DFT results

1. Al₂GeSe (I4̄2d), under biaxial strain of +2% in the (001) plane: r2SCAN lattice constant a 5.838 Å, c-axis lattice parameter 11.36 Å, density ρ 3.526 g/cm3, nearest-neighbor distance averaged over all atoms 2.475 Å, smallest first-neighbour distance of selenium 2.571 Å, maximum distance from Se to its first-shell neighbors 2.571 Å
2. ZnCu₃ (I4/mmm): r2SCAN lattice constant a 3.633 Å, c-axis lattice parameter 7.218 Å, density ρ 8.924 g/cm3, nearest-neighbor distance averaged over all atoms 2.561 Å
3. Nb₂TaSb₃ (Imm2), at p = 3 GPa: r2SCAN lattice constant a 3.703 Å, lattice parameter b 3.705 Å, c-axis lattice parameter 36.34 Å, density ρ 9.752 g/cm3, nearest-neighbor distance averaged over all atoms 2.775 Å, smallest first-neighbour distance of antimony 2.769 Å
4. Mn2CoSn (F-43m), -2% biaxial strain in the (111) plane: r2SCAN lattice constant a 6.159 Å, density ρ 8.182 g/cm3, nearest-neighbor distance averaged over all atoms 2.634 Å, smallest first-neighbour distance of tin 2.651 Å, maximum distance from Sn to its first-shell neighbors 2.715 Å, out-of-plane strain ε_⊥ for the (111) orientation 1.784 % [experiment: unstrained Mn2CoSn (F-43m): a = 6.059 Å (polycrystal, powder XRD)]
5. WC-type NbN (P-6m2), -2% uniaxial strain along [11-20]: r2SCAN lattice constant a 2.952 Å, c-axis lattice parameter 2.883 Å, density ρ 8.269 g/cm3, nearest-neighbor distance averaged over all atoms 2.217 Å, smallest first-neighbour distance of niobium 2.217 Å, maximum distance from Nb to its first-shell neighbors 2.237 Å [experiment: unstrained NbN (NaCl type, Fm-3m): density 8.4 g/cm³; unstrained NbN (P-6m2): a = 2.94, c = 2.79 Å (diffraction)]
6. GeTiO4 (Cc), +1% biaxial strain in the (100) plane: r2SCAN (remark: doubtful) lattice constant a 5.599 Å, lattice parameter b 9.576 Å, c-axis lattice parameter 9.228 Å
7. HfSeH₂ (Pmn2₁), -2% [100] uniaxial strain: r2SCAN lattice constant a 3.416 Å, lattice parameter b 5.005 Å, c-axis lattice parameter 5.526 Å, density ρ 9.120 g/cm3, nearest-neighbor distance averaged over all atoms 2.122 Å, smallest first-neighbour distance of hydrogen 1.980 Å
8. In₃As₂Sb (Imm2): r2SCAN lattice constant a 4.428 Å, lattice parameter b 13.28 Å, c-axis lattice parameter 6.252 Å, density ρ 5.566 g/cm3, nearest-neighbor distance averaged over all atoms 2.675 Å
9. LiFeF4 (Cmmm), -0.8% uniaxial strain along [100]: HSE06 lattice constant a 6.344 Å, lattice parameter b 6.812 Å, c-axis lattice parameter 3.063 Å, density ρ 3.482 g/cm3, nearest-neighbor distance averaged over all atoms 1.932 Å, smallest first-neighbour distance of iron 1.871 Å
10. SnSi₃ (Cmcm), under biaxial strain of -0.75% in the (100) plane: PBEsol lattice constant a 8.211 Å, lattice parameter b 11.44 Å, c-axis lattice parameter 3.894 Å, density ρ 3.686 g/cm3, nearest-neighbor distance averaged over all atoms 2.419 Å, smallest first-neighbour distance of silicon 2.365 Å
11. Ta2Se (P4/nmm), -1.6% uniaxial strain along [110]: r²SCAN+D3(BJ) lattice constant a 3.343 Å, c-axis lattice parameter 9.967 Å, density ρ 13.15 g/cm3, nearest-neighbor distance averaged over all atoms 2.690 Å, smallest first-neighbour distance of tantalum 2.637 Å, maximum distance from Ta to its first-shell neighbors 3.343 Å [experiment: unstrained Ta2Se (P4/nmm): a = 3.375, c = 9.832 Å (diffraction)]
12. V₂MnS₆ (C2/m): rVV10 lattice constant a 14.99 Å, lattice parameter b 3.227 Å, c-axis lattice parameter 7.035 Å, density ρ 3.621 g/cm3, nearest-neighbor distance averaged over all atoms 2.310 Å, ∠(a, c) of the conventional cell 109.8 deg
13. B8 AlP, at p = 2 GPa: r2SCAN lattice constant a 3.576 Å, c-axis lattice parameter 5.677 Å, density ρ 3.061 g/cm3, nearest-neighbor distance averaged over all atoms 2.506 Å [experiment: AlP (cubic, F-43m) at ambient pressure: density 2.4 g/cm³ (300 K)]
14. SrSb₂SnO₆ (R3), +4.5% [0001] uniaxial strain: PBEsol lattice constant a 6.005 Å, density ρ 5.132 g/cm3, nearest-neighbor distance averaged over all atoms 2.056 Å, smallest first-neighbour distance of oxygen 1.993 Å, maximum distance from O to its first-shell neighbors 2.348 Å, mean lateral strain ε_lat -0.175 %
15. ZnCdMg₄O₆ (P3̄m1), -0.8% [0001] uniaxial strain: r2SCAN lattice constant a 3.038 Å, c-axis lattice parameter 14.90 Å, density ρ 5.171 g/cm3, nearest-neighbor distance averaged over all atoms 2.125 Å, smallest first-neighbour distance of cadmium 2.320 Å, maximum distance from Cd to its first-shell neighbors 2.320 Å
16. Pb₃SnC₂Ge₂ (Pmm2), under biaxial strain of -0.8% in the (001) plane: r2SCAN lattice constant a 3.862 Å, lattice parameter b 4.106 Å, c-axis lattice parameter 12.12 Å, density ρ 7.857 g/cm3, nearest-neighbor distance averaged over all atoms 2.414 Å, smallest first-neighbour distance of tin 2.266 Å
17. Ga₂AsPSe₆Te₂ (P1): PBEsol lattice constant a 6.391 Å, lattice parameter b 6.682 Å, c-axis lattice parameter 7.832 Å, density ρ 5.005 g/cm3, nearest-neighbor distance averaged over all atoms 2.378 Å
18. B20 NiSi (P213): r2SCAN lattice constant a 4.465 Å, density ρ 6.477 g/cm3, nearest-neighbor distance averaged over all atoms 2.334 Å [experiment: NiSi (B31 (MnP type), Pnma): density 5.86 g/cm³]
19. Sn3Ge3Se2Te4 (Cm), at 4.5 GPa: r²SCAN+rVV10 lattice constant a 21.52 Å, lattice parameter b 4.147 Å, c-axis lattice parameter 7.292 Å, density ρ 6.713 g/cm3, nearest-neighbor distance averaged over all atoms 2.831 Å, smallest first-neighbour distance of germanium 2.808 Å
20. Cd₃Mg₂S₅ (R3m), under biaxial strain of +1.5% in the (0001) plane: r2SCAN lattice constant a 4.158 Å, c-axis lattice parameter 49.50 Å, density ρ 3.671 g/cm3, nearest-neighbor distance averaged over all atoms 2.499 Å, smallest first-neighbour distance of cadmium 2.546 Å, maximum distance from Cd to its first-shell neighbors 2.555 Å
21. SnMgF₆ (C2/m): r2SCAN (remark: doubtful: two programs disagree under PBEsol) lattice constant a 9.305 Å
22. SnZnSb₂ (I4̄2d), under biaxial strain of +2.4% in the (001) plane: r2SCAN lattice constant a 6.463 Å, c-axis lattice parameter 12.38 Å, density ρ 5.493 g/cm3, nearest-neighbor distance averaged over all atoms 2.717 Å, smallest first-neighbour distance of tin 2.853 Å, maximum distance from Sn to its first-shell neighbors 2.853 Å [experiment: unstrained SnZnSb2 (chalcopyrite, I-42d): a = 6.273, c = 12.546 Å (298 K), density 5.752 g/cm³ (X-ray)]
23. rock-salt InSe (Fm3̄m): r2SCAN lattice constant a 5.863 Å, density ρ 6.387 g/cm3, nearest-neighbor distance averaged over all atoms 2.932 Å [experiment: InSe (rhombohedral, R3m): density 5.53 g/cm³]
24. C54 Al₂Ru, under biaxial strain of -1% in the (100) plane: r2SCAN lattice constant a 4.730 Å, lattice parameter b 7.900 Å, c-axis lattice parameter 8.695 Å, density ρ 6.338 g/cm3, nearest-neighbor distance averaged over all atoms 2.551 Å, smallest first-neighbour distance of aluminum 2.551 Å [experiment: Al2Ru (Fddd): a = 4.716, b = 8.011, c = 8.788 Å (powder, X-ray Rietveld refinement, on the paper's own axes); unstrained Al2Ru (Fddd): density 6.206 g/cm³ (X-ray)]
25. TiWS2Te2 (P-6m2), -2% uniaxial strain along [11-20]: r²SCAN+rVV10 lattice constant a 3.433 Å, c-axis lattice parameter 13.15 Å, density ρ 6.904 g/cm3, nearest-neighbor distance averaged over all atoms 2.581 Å, smallest first-neighbour distance of tellurium 2.705 Å, maximum distance from Te to its first-shell neighbors 2.718 Å
26. ZnAgAu₂ (P4/mmm): r2SCAN (remark: doubtful) lattice constant a 2.987 Å, c-axis lattice parameter 7.394 Å
27. PbAg₂Br₄ (C2/m), under biaxial strain of -0.75% in the (010) plane: PBEsol (remark: doubtful) lattice constant a 13.32 Å, nearest-neighbor distance averaged over all atoms 2.656 Å, smallest first-neighbour distance of lead 3.013 Å, out-of-plane strain ε_⊥ for the (010) orientation 0.751 %
28. 1T-VSe₂: r²SCAN+rVV10 lattice constant a 3.408 Å, c-axis lattice parameter 6.122 Å, density ρ 5.633 g/cm3, nearest-neighbor distance averaged over all atoms 2.493 Å, average distance between V and its 6 nearest neighbours 2.493 Å [experiment: a = 3.35, c = 6.1 Å (1T)]
29. CdPb₂S₃ (Immm): r2SCAN lattice constant a 4.054 Å, lattice parameter b 5.894 Å, c-axis lattice parameter 12.32 Å, density ρ 7.030 g/cm3, nearest-neighbor distance averaged over all atoms 2.803 Å, average distance between S and its 6 nearest neighbours 2.910 Å
30. O3-TiNaO₂: r2SCAN lattice constant a 2.976 Å, c-axis lattice parameter 16.36 Å, density ρ 4.086 g/cm3, nearest-neighbor distance averaged over all atoms 2.133 Å, average distance between Ti and its 6 nearest neighbours 2.067 Å [experiment: a = 3.045, c = 16.262 Å (295 K, powder diffraction)]
31. AgIrCa₂N (P4/mmm): r2SCAN lattice constant a 5.054 Å, c-axis lattice parameter 3.766 Å, density ρ 6.806 g/cm3, nearest-neighbor distance averaged over all atoms 2.394 Å, average distance between Ir and its 2 nearest neighbours 1.883 Å
32. Mo₂VB₂ (P4/mbm): r2SCAN lattice constant a 5.879 Å, c-axis lattice parameter 3.120 Å, density ρ 8.144 g/cm3, nearest-neighbor distance averaged over all atoms 2.159 Å